Calculated properties

[PBE+D3(BJ)] In2AlN2As (No. 6): mean density of states in a window of roughly ±0.4 eV centred on E_F = 0.116 states/eV per atom
[DFT-r2SCAN] SnSiO4 (No. 20): E_form = -2.21 eV/atom
[PBE0@PBE] MgCdHgSe3 (P3m1), neutral Hg-on-Mg antisite, 24-atom cell: theoretical largest spacing between adjacent energy levels near the Fermi level = 1.626 eV, theoretical highest occupied to lowest unoccupied eigenvalue gap = 1.626 eV
[PBE+D3(BJ)] MoReS4 (No. 12), nanosheet, 2-layer: theoretical band gap E_g = 0.00 eV
[DFT (LDA)] CdI2-type magnesium diiodide, nanosheet, 4-layer: IP = 6.44 eV
[DFT-PBE] Pd7Ga3 (No. 12): atomic volume = 15.1 Å^3/atom
[DFT-PBE] LaRu2P2 (No. 139), Ag_Ru defect, with 10% silver: mean density of states in a window of roughly ±0.4 eV centred on E_F = 0.518 states/eV per atom
[optB86b-vdW] orthorhombic germanium(II) sulfide, nanosheet, number of layers: 1: IP = 5.15 eV; vs measured: GeS (orthorhombic (GeS-type, Pnma)): ionisation energy = 5.7 eV (photoemission)
[HSE03] TiSiC2 (R3m), In substituting for Si, 1 in 7 (remark: doubtful): total spin magnetic moment of the cell = 1 Bohr magnetons
[DFT-PBEsol] (10-11) elemental silicon-XII surface, slab thickness 19.8 Å, H-passivated (remark: doubtful: it includes the strain energy of another functional's geometry): surface energy referenced to the bulk and molecular H2 = 0.181 J/m²
[DFT-r2SCAN] WMoTe4, sheet: electron affinity (EA) = 3.76 eV
[DFT-PBEsol] (1 1 0) zinc blende indium monophosphide surface (No. 216), 10.4 Å thick layer: theoretical band gap E_g = 0.97 eV; vs measured: bulk InP (sphalerite, F-43m): band gap = 1.35 eV (at Γ)
[PBE+rVV10L] (11-20) CoCu surface (No. 166), 3.7 Å thick layer: vacuum work function = 4.51 eV
[DFT (LDA)] (1 0 0) CoPd surface (No. 59), 6.6 Å thick layer: mean density of states in a window of roughly ±0.2 eV centred on E_F = 1.197 states/eV per atom, spin polarization around the Fermi energy = -67.64 %, largest single-site spin moment (m_max) = 2.047 Bohr magnetons
[DFT-PBE] antifluorite Li2Se (Fm-3m), (111) surface, 6.9 Å film (remark: doubtful: it includes the strain energy of another functional's geometry): surface energy = 0.28 J/m²
[DFT-r2SCAN] (0 0 1) rutile hafnium dioxide surface, 4.9 Å thick layer: electron affinity (EA) = 1.87 eV; vs measured: HfO2 (phase not stated): electron affinity = 2.5 eV
[DFT (LDA)] (1 1 0) CsKSiF6 surface (No. 216), 12.1 Å thick layer: electron affinity (EA) = 1.22 eV
[GFN1-xTB (tight binding)] Ti (Fm-3m), neutral Ti vacancy, 27-atom cell, from the pure elements: defect formation enthalpy ΔH_f = 0.69 eV; vs measured: Ti (P63/mmc): vacancy formation energy = 1.27 eV
[DFT-PBE] (0 0 1) AgO4I surface (No. 88), 11.7 Å thick layer (remark: doubtful: it includes the strain energy of another functional's geometry): surface energy = 0.06 J/m²
[DFT-PBEsol] vanadium(III) nitride (VN) (No. 216), (1 1 0) facet, 7.7 Å thick layer: mean density of states in a window of roughly ±0.2 eV centred on E_F = 0.862 states/eV per atom
[DFT-PBE] InGaAsP (Pmc21), (010) surface, 21.5 Å film: average nearest-neighbour interatomic distance = 2.472 Å, slab thickness between the outermost nuclei = 19.50 Å, shortest nearest-neighbor distance = 2.389 Å
[HSE06@PBE] CsRbTl2Cl6 (No. 216): theoretical band gap E_g = 1.57 eV
[PBEsol+D3] silicon monophosphide (SiP), Si_P^× defect (site 1 of 3) in a sheet, 36-site supercell (remark: doubtful): IP = 5.51 eV
[MACE-MPA-0 (machine-learned potential)] (0 0 1) Al4GeO8 surface (No. 12), 22.7 Å thick layer: surface energy = 1.27 J/m²
[DFT-PBEsol] rock-salt LaSb (Fm-3m), (110) surface, 4.6 Å film: IP = 3.95 eV
[SCAN] Pb2Sn2Te3Se (No. 139) (remark: doubtful: it includes the strain energy of another functional's geometry): energy relative to the composition-weighted average of PbSnTe2 and PbSnSe2 in their P4/mmm forms = 23.11 meV per atom
[HSEsol] barium diiodide (BaI2) (No. 157), Ba_i^× defect, 27-site supercell: theoretical largest spacing between adjacent energy levels near the Fermi level = 3.347 eV, theoretical highest occupied to lowest unoccupied eigenvalue gap = 0.243 eV
[DFT-PBE] beta-aluminium hydride: bulk modulus K = 34 GPa; vs measured: AlH3 (R-3c): bulk modulus = 40 GPa
[PBE+D3(BJ)] zirconium disulphide (ZrS2) (No. 194), nanosheet, number of layers: 1: cleavage energy = 0.39 J/m²
[PET-OMat-S (machine-learned potential)] Na3SbSeS3 (No. 160): Γ-point frequency of the computational cell's topmost phonon branch = 362.7 cm⁻¹, energy relative to the composition-weighted average of Na3SbS4 and Na3SbSe4 in their I-43m forms = -0.033 meV per atom
[MACE-MPA-0 (machine-learned potential)] Hf2ZrGeO8 (No. 10), Li_i^× defect, 24-atom host supercell, chemical potentials taken from the elemental phases: defect formation enthalpy ΔH_f = -1.21 eV
[DFT-PBE] HfZr3O8 (No. 121), O_i^× defect, 24-site supercell: maximum host-atom displacement Δr_max = 0.907 Å